First-principles data

Formula  Space group  System  Method  Calculated band gap [eV]  experiment
ordered Al$_{0.125}$In$_{0.375}$Ga$_{0.5}$As$_{0.75}$Sb$_{0.25}$  Pm  on the lattice of AlIn3Ga4P6Sb2  HSE06 hybrid DFT  0.6  -
ZrCdO$_{3}$  Pnma  -  optB88-vdW  2.6  -
MgYRh2Sn2  P-3m1  on the lattice of MgYRh2Ge2  HSE06 hybrid DFT  0.0  -
Al$_{5}$BN$_{5}$P  Cm  -  vdW-DF2  1.0  -
Li$_{2}$CsCl$_{3}$  P$\bar{4}$m2  -  r2SCAN meta-GGA  6.2  -
CH$_{7}$N$_{7}$O$_{4}$  Pc  at 1.5 GPa  DD-r2SCANH  5.6  -
In$_{3}$AsS$_{3}$  Cm  -2.25% biaxial strain in the (010) plane  DFT-LDA  0.2  -
Ag$_{3}$Au$_{4}$Pd  I4/mmm  +2.4% biaxial strain in the (001) plane  HSE06 hybrid DFT  0.0  -
SiC  P3m1  -  SCAN0  3.6  SiC (6-layer polytype, P63mc): band gap 3.02 eV (an indirect gap, less the exciton's binding energy, at 4.2 K, by photoluminescence)
chalcopyrite InAgTe$_{2}$  -  -0.5% biaxial strain in the (100) plane  HSE06 hybrid DFT  1.0  unstrained InAgTe2 (I-42d): band gap 0.96 eV
Bi$_{6}$Sn$_{3}$Ce$_{2}$La  C2/m  -  HISS  0.0  -
MoCdN$_{2}$  P6$_{3}$mc  -1% uniaxial strain along [0001]  v2-sregTM  0.0  -
Sc$_{4}$Ca$_{2}$SrO$_{9}$  R32  -  HSE06 hybrid DFT  5.6  -
ordered TaMo$_{0.5}$W$_{0.5}$Co$_{4}$  P$\bar{4}$m2  -  HSE06 hybrid DFT  0.0  -
MoTa$_{2}$Se$_{4}$Te$_{2}$  P3m1  -  HSE12s+SOC  0.0  -
Ir$_{2}$FeNb$_{3}$Ti$_{6}$  Cmmm  -  DFT (PBEsol)  0.0  -
Ta$_{2}$Zr$_{4}$SiC$_{4}$  C2/m  at 8 GPa  optB88-vdW  0.0  -
C4HClN2S2  P21/c  at 1 GPa  HSE06+D3(BJ)  2.3  -
C$_{4}$H$_{4}$As$_{8}$  P2$_{1}$/c  at 4 GPa  PBE0  0.6  -
PbPt$_{2}$Sc  Cmcm  -  mBEEF  0.0  -
AgRh$_{2}$Ge  Fm$\bar{3}$m  -  WC  0.0  -
Sn$_{3}$Pd  Cmce  +1% biaxial strain in the (001) plane, other dimensions held  r2SCAN meta-GGA  0.0  -
Sc$_{2}$Si$_{2}$O$_{7}$  P2$_{1}$/c  -  HSE06 hybrid DFT  6.6  -
WMoHfN$_{3}$  Imm2  at 7.5 GPa  HSEsol  0.0  -